compound & space group & case & method & calculated E$_{gap}$ [eV] & lab value \\
\hline
1T-TiSe$_{2}$ & - & - & r2SCANh & 0.15 & band gap 0.07 eV \\
La3CuGeSe7 & P63 & on the r2SCAN+rVV10 structure & DFT-HSE06 & 2.15 & band gap 2.0 eV (hexagonal, approximate value) \\
In$_{4}$Te$_{3}$ & Pnnm, #58 & structure from r2SCAN with the rVV10 vdW correction & DFT-HSE06 & 0.47 & band gap 0.46 eV \\
Cu$_{12}$Sb$_{4}$S$_{13}$ & I$\bar{4}$3m, #217 & - & DFT-HSE06 & 0.00 & - \\